1. WMoO6 (Amm2), -2% biaxial strain in the (001) plane: CHGNet 0.3.0 (machine-learned potential) (remark: without LO-TO splitting) highest optical phonon frequency at Γ 955 cm^-1
2. Sn2CGe (P-4m2): MACE-MPA-0 (machine-learned potential) (remark: without LO-TO splitting) highest optical phonon frequency at Γ 428 cm^-1
3. tetragonal Hg₆S₅Se (P-4m2): GGA-PBEsol (remark: without LO-TO splitting) highest optical phonon frequency at Γ 266 cm^-1
4. CaCl2 (Fm-3m): GGA-PBE (remark: without LO-TO splitting) highest optical phonon frequency at Γ 186 cm^-1
5. zinc-blende gallium arsenide (F-43m), +1.6% uniaxial deformation along [110], cell otherwise fixed: SevenNet-0 (machine-learned potential) (remark: without LO-TO splitting) highest optical phonon frequency at Γ 214 cm^-1; vs measured: unstrained GaAs (F-43m): highest zone-centre phonon = 268.2 cm⁻¹ (far-infrared ellipsometry)
6. cristobalite-type boron phosphate, +2.25% (001) biaxial strain: r²SCAN (remark: without LO-TO splitting) highest optical phonon frequency at Γ 1136 cm^-1
7. Cd3Zn2S4Se (R3m): revPBE+D3(BJ) (remark: without LO-TO splitting) highest optical phonon frequency at Γ 332 cm^-1
8. trigonal GeSi₅ (P3m1), ε_biax = +2.25% in the (0001) plane, all other strains zero: Tersoff (force field) (remark: without LO-TO splitting) highest optical phonon frequency at Γ 501 cm^-1
9. rock-salt hafnium carbide (Fm-3m), -2% uniaxial deformation along [001]: GGA-PBEsol (remark: without LO-TO splitting) highest optical phonon frequency at Γ 514 cm^-1
10. orthorhombic hafnium silicate (Cmmm): LDA (remark: without LO-TO splitting) highest optical phonon frequency at Γ 871 cm^-1; vs measured: HfSiO4 (I41/amd): highest zone-centre phonon = 1018 cm⁻¹ (Raman spectroscopy)
11. InAlPSb (R3m), on the lattice of InAlAsSb: GGA-PBEsol (remark: without LO-TO splitting) highest optical phonon frequency at Γ 384 cm^-1
12. rock-salt titanium nitride, ε_biax = +2.25% in the (001) plane, all other strains zero: PET-OMAD-S (machine-learned potential) (remark: without LO-TO splitting) highest optical phonon frequency at Γ 527 cm^-1
13. WMoSe3Te (P3m1), -1.5% uniaxial strain along [1-100]: PET-OMat-S+D3(BJ) (machine-learned potential) (remark: without LO-TO splitting) highest optical phonon frequency at Γ 343 cm^-1
14. β-quartz silica: PET-OMat-S (machine-learned potential) (remark: without LO-TO splitting) highest optical phonon frequency at Γ 1167 cm^-1; vs measured: SiO2 (P42/mnm): highest zone-centre phonon = 966.2 cm⁻¹ (Raman)
15. magnesite (magnesium carbonate), +1% (0001) biaxial strain: PET-MAD-S 1.6 (machine-learned potential) (remark: without LO-TO splitting) highest optical phonon frequency at Γ 1432 cm^-1; vs measured: unstrained MgCO3 (R-3c): highest zone-centre phonon = 1446 cm⁻¹ (single crystal, Raman)
16. rhombohedral ZnCdSSe (R3m), -0.5% (0001) biaxial strain: PET-OMat-S (machine-learned potential) (remark: without LO-TO splitting) highest optical phonon frequency at Γ 262 cm^-1